Simulation summary

Al1 As1 Ga1 P1 in R3m, No. 160, -0.5% (11-20) biaxial strain
functional: GFN1-xTB (tight binding)
cell volume per atom: 22.1 Å3/atom

O8 Ti3 Zr1 in P1, No. 1, +0.5% (001) biaxial strain
functional: DFT-LDA
cell volume per atom: 11.8 Å3/atom

Li4 P4 Si1 Sn1 in Amm2, No. 38, P = 3 GPa
functional: DFT (PBE)
cell volume per atom: 17.5 Å3/atom

Li2 Nb1 O6 Ta1 in R-3, No. 148
functional: DFT (PBE)
cell volume per atom: 10.9 Å3/atom

Cs1 F3 Tl1 in Fm-3m, No. 225
functional: PET-MAD-S 1.6 (machine-learned potential)
cell volume per atom: 21.9 Å3/atom

Ba2 O6 Ti1 Zr1 in Pmm2, No. 25, P = 12 GPa
functional: r²SCAN+D3(BJ)-ATM
cell volume per atom: 13.0 Å3/atom

As3 Ga1 In3 P1 in Pmm2, No. 25, under uniaxial strain of -1.5% in the [100] direction
functional: LAK
cell volume per atom: 27.3 Å3/atom

Ag2 Cu3 Ni1 Sn2 in R3m, No. 160, P = 3 GPa
functional: DFT (r2SCAN)
cell volume per atom: 15.1 Å3/atom

Bi1 Ga1 O3 in R-3c, No. 167
functional: DFT (PBE)
cell volume per atom: 12.0 Å3/atom

ZrTi2VSi4 in Pmm2, at 16 GPa
functional: DFT (r2SCAN)
cell volume per atom: 13.5 Å3/atom

Ga2 In3 P5 in R3m, No. 160
functional: GFN1-xTB (tight binding)
cell volume per atom: 24.6 Å3/atom

Nb1 Te4 W1 in P-6m2, No. 187, under uniaxial strain of +1% in the [1-100] direction
functional: rev-vdW-DF2
cell volume per atom: 26.1 Å3/atom

α-Ti in P63/mmc, -1.6% biaxial strain in the (10-10) plane
functional: DFT-LDA
cell volume per atom: 15.8 Å3/atom
measured: unstrained Ti (P63/mmc): volume 17.66 Å³/atom (diffraction)

Cd1 O2 Zn1 in Cm, No. 8
functional: DFT (PBEsol)
cell volume per atom: 13.9 Å3/atom

Ga2AlBP4 in Pm
functional: GFN1-xTB (tight binding)
cell volume per atom: 19.5 Å3/atom

Ti3AlN in Pm-3m, +0.75% biaxial strain in the (001) plane
functional: DFT (PBEsol)
cell volume per atom: 13.8 Å3/atom

A-type Gd<sub>2</sub>O<sub>3</sub>
functional: DFT (PBEsol)
cell volume per atom: 13.9 Å3/atom
measured: Gd2O3 (Ia-3): volume 15.70 Å³/atom (diffraction)

Si1 Ti1 in Cmmm, No. 65
functional: DFT (r2SCAN)
cell volume per atom: 14.4 Å3/atom

Ag2 Cu4 Ga1 Sn1 in Amm2, No. 38, +1% (010) biaxial strain
functional: MACE-MPA-0 (machine-learned potential)
cell volume per atom: 15.3 Å3/atom

Al1 As6 B5 in Amm2, No. 38
functional: GFN1-xTB (tight binding)
cell volume per atom: 18.1 Å3/atom

Ga1 In1 N3 Y1 in C2/m, No. 12, P = 6 GPa
functional: MACE-MPA-0 (machine-learned potential)
cell volume per atom: 12.3 Å3/atom

Ag1 Cu2 Zr1 in Fm-3m, No. 225
functional: DFT (PBE)
cell volume per atom: 15.9 Å3/atom

Al1 Ga2 P3 in I-4m2, No. 119, +3% (001) biaxial strain
functional: GFN1-xTB (tight binding)
cell volume per atom: 22.7 Å3/atom

beta-LiAl in Fd-3m, No. 227
functional: DFT (PBEsol)
cell volume per atom: 15.8 Å3/atom

Pt3 Se10 Ti2 in P-3m1, No. 164, -2.4% (0001) biaxial strain
functional: PBE+D3(BJ)
cell volume per atom: 20.2 Å3/atom

Mo1 S3 Se5 W3 in Cm, No. 8, +1.6% (100) biaxial strain
functional: PET-OMAD-S+D3(BJ) (machine-learned potential)
cell volume per atom: 18.4 Å3/atom

Pt1 S4 W1 in P2/m, No. 10, P = 1.5 GPa
functional: r²SCAN+rVV10
cell volume per atom: 18.5 Å3/atom

Cu2 Sc1 in I4/mmm, No. 139
functional: PET-MAD-S 1.6 (machine-learned potential)
cell volume per atom: 14.9 Å3/atom

Nb1 S5 Ta1 in Cm, No. 8
functional: DFT (PBE)
cell volume per atom: 28.9 Å3/atom

wurtzite AlN, +1.5% (0001) biaxial strain
functional: PET-MAD-S 1.6 (machine-learned potential)
cell volume per atom: 10.6 Å3/atom
measured: unstrained AlN (P63mc): volume 10.43 Å³/atom (diffraction)

Mg2TiSiO6 in R3, at 6 GPa
functional: DFT (PBE)
cell volume per atom: 9.4 Å3/atom

In7NP6 in Imm2
functional: DFT-LDA
cell volume per atom: 23.5 Å3/atom